r2SCAN predicts that orthorhombic MgNiHg4 [Cmmm, No. 65] has a magnetic moment of 0.00 μB/atom.
r2SCAN predicts that tetragonal Pt6SnBi [P4mm, No. 99] has a bulk modulus of 155 GPa.
PBEsol, with faces that a learned potential relaxed and DFT didn't gives tetragonal HgIn2SnP4 [P-42m, No. 111] a formation energy of a 5 nm particle, from slabs that a learned potential relaxed and DFT didn't of 0.080 eV per atom.
r2SCAN gives trigonal YTaBe2Si2 [P-3m1, No. 164] a density of 6.44 g/cm³, an energy above competing phases of 75 meV/atom, a cohesive energy of 5.37 eV/atom and a states at Fermi level of 0.18 per eV per atom.
r2SCAN+rVV10 predicts that tetragonal Cs3Ca2F7 [I4/mmm, No. 139] has a bulk modulus of 47 GPa.
r2SCAN predicts that chalcopyrite ZnSiAs2 [I-42d] (remark: no self-trapped carrier was found) has a hole self-trapping energy of 0.00 eV.
r2SCAN+rVV10 predicts that tetragonal LiTlCd2Se4 [I-42m, No. 121] has a shear modulus of 13 GPa and a Young's modulus of 36 GPa.
G0W0 with spin-orbit coupling gives rutile GeO2 [P42/mnm] a calculated band gap of 4.49 eV. Experimentally, it has a band gap of 4.6 eV (rutile, single crystal, spectroscopic ellipsometry).
HSE06 predicts that cubic Nd2Ge2O7 [Fd-3m, No. 227] (remark: 4f levels left out) has a calculated band gap of 4.41 eV.
r2SCAN gives tetragonal Ba7Ru8O32 [P-4, No. 81] (remark: the magnetic order is undecided) a magnetic moment of 0.30 μB/atom.
r2SCAN+rVV10 gives cubic ZrIrSb [F-43m, No. 216] a volume of 21.0 Å³/atom.
rev-vdW-DF2 predicts that monoclinic Cs3Li2CuSeS2 [P21/m, No. 11] has a formation energy of -1.10 eV/atom.
r2SCAN+rVV10 gives the (010) monoclinic Sc5SbTe5 surface [C2/m, No. 12] a surface energy of 0.50 J/m2.
r2SCAN gives monoclinic BaGa4O7 [C2/c, No. 15] a magnetic moment of 0.00 μB/atom.
LDA predicts that hexagonal HgSc2Hf2N3 [P63/mmc, No. 194] has a magnetic moment of 0.00 μB/atom.
r2SCAN+U+rVV10 predicts that the (130) surface of Cu2AuO4 [C2/c] has a surface energy of 1.44 J/m2.